Calculated properties

CsCuS (Cmcm), -1.2% strain applied along the [010] axis; DFT-PBEsol; volume: 32.4 Å³ per atom
Sn2Ge3S2Se3 (R3m), at 2 GPa; DFT-HSE06; volume: 22.9 Å³ per atom
Ir3Ga (I4/mcm); DFT (LDA); volume: 13.8 Å³ per atom
ScNb2Mn3 (P4/mmm); DFT-HSE06; volume: 18.4 Å³ per atom
cubic Ca2Sn (Fm-3m), +1% uniaxial strain along [001]; DFT-r2SCAN; volume: 36.1 Å³ per atom
In3Al2As5 (R3m), +1.5% uniaxial strain along [0001]; DFT-r2SCAN; volume: 26.4 Å³ per atom
TiRuCN (I-4m2); DFT-r2SCAN; volume: 9.8 Å³ per atom
SrAgZnGe2 (I-4m2); DFT-PBEsol; volume: 20.3 Å³ per atom
Ti3Ge (Pm-3m); DFT-PBEsol; volume: 15.5 Å³ per atom
KRbMg3GeP4 (P2), +2.4% uniaxial strain along [001]; DFT-HSE06; volume: 25.7 Å³ per atom
La2AuAg3 (Pmm2), at 1 GPa; OFR2; volume: 23.3 Å³ per atom
Ba2CuAuO4 (C2/m); DFT-PBEsol; volume: 16.8 Å³ per atom
TiCoPtGa (I-4m2), at 8 GPa; MACE-MPA-0 (machine-learned potential); volume: 13.4 Å³ per atom
MnCoNi3 (Cm); DFT-PBEsol; volume: 10.3 Å³ per atom
YAlF6 (Fm-3m), (001) in-plane biaxial strain of +1.5%; mBEEF; volume: 16.1 Å³ per atom
SrCaPt2Ga2 (P-3m1); AM05; volume: 21.7 Å³ per atom
NaLiTe (F-43m); AM05; volume: 28.3 Å³ per atom [lab value: NaLiTe (Pnma): volume = 25.07 Å³/atom (diffraction)]
PdCuGa2 (Fm-3m); DFT-r2SCAN; volume: 14.0 Å³ per atom
Ta5WCN5 (P3m1); DFT-r2SCAN; volume: 10.8 Å³ per atom
SrCd2Ag3 (P6/mmm); DFT-PBEsol; volume: 22.1 Å³ per atom
HgZnSeS (Cc); DFT-PBEsol; volume: 23.6 Å³ per atom
Ga5N2As3 (R3m), at 3 GPa; PBE0+SOC; volume: 17.4 Å³ per atom
CdCl2 (cadmium dichloride) (I-42d); WC; volume: 29.2 Å³ per atom [lab value: CdCl2 (R-3m): volume = 24.94 Å³/atom (diffraction)]
CuAg (P4/nmm); PET-MAD-S 1.6 (machine-learned potential); volume: 14.4 Å³ per atom